Computed values

DFT (r2SCAN) predicts that HfV2C2 in Immm has an a of 3.093 Å, a b-axis lattice constant of 3.994 Å, a lattice parameter c of 9.744 Å, a density ρ of 8.398 g/cm³, a mean nearest-neighbour distance of 2.062 Å and a mean bond length at the V site for 4-fold coordination of 2.025 Å.

hybrid DFT (HSE06) gives BaIrNiCu in R3m (+1.6% biaxial strain in the (0001) plane, other dimensions held) a N(E) within ~0.2 eV of EF of 0.282 states/eV per atom, an average Fermi velocity of 5.282 10⁵ m/s, an E(ε) − E(0) of 9.506 meV per atom and an avg. in-plane stress (+ = tension) of 4.402 GPa.

r2SCAN+rVV10 predicts that 2H-tungsten(IV) telluride (-0.8% uniaxial strain along [0001]) (remark: without LO-TO splitting) has a highest optical phonon frequency at Γ of 247 cm-1.

r2SCAN+rVV10 gives CrS in P63/mmc (remark: not the ground state) a N(E) within ~0.2 eV of EF of 0.439 states/eV per atom, a degree of spin polarisation around EF of 65.29 % and a maximum site-projected spin moment of 3.696 μ_B. Experiment gives CrS (C2/c) an ordered moment of 3.4 μB (for Cr, 77 K).

DFT (LDA) gives Pd₂PtAl in P4/mmm a volume of 14.0 Å^3/atom.

DFT (r2SCAN) predicts that In₄BAs₂PSb₂ in Cm (remark: without LO-TO splitting) has a highest optical phonon frequency at Γ of 568 cm-1.

WC gives Hf2ZnC in P63/mmc a N(E) within ~0.2 eV of EF of 0.618 states/eV per atom.

HSE06+D3 predicts that nitrogen(IV) oxide in Im-3 (at 2 GPa) has an a of 7.492 Å, a density ρ of 2.180 g/cm³, a mean nearest-neighbour distance of 1.187 Å, a minimum first-shell distance around O of 1.187 Å, a longest O bond length in the first coordination shell of 1.187 Å and a volume strain εV of -12.52 %. As measured, NO2 (solid, Im-3) at ambient pressure has a density of 1.979 g/cm³ (78 K). As measured, NO2 (Im-3) at ambient pressure has a = 7.694 Å (single crystal, 20 K, single-crystal neutron diffraction).